crystal; space group; case; theory; remark; result; measured
I-Cu2WS4; I-42m; sheet, 3 layers; SCAN; -; calculated lowest direct band-gap energy E_dir 2.033 eV; -
WMoSe2Te2; P3m1; neutral v(Mo), simulation box of 24 atoms; PBE+D3(BJ); doubtful: the moment doesn't fit the electron count, so bands are partly filled on this k-mesh; "total magnetization of the cell 0.742 μ_B; max. atomic spin moment ms 0.077 μ_B"; -
TiO2(B); C2/m; (001) surface, 12.4 Å film; PBEsol+U; -; ionisation energy 6.79 eV; TiO2 (P42/mnm): ionisation energy 7.36 eV (single crystal, (001) face, photoelectron spectroscopy)
hexagonal Na3Sb; P63/mmc; (0001) surface, 14.2 Å film; revPBE; doubtful: it includes the strain energy of another functional's geometry; surface energy 0.21 J m⁻²; -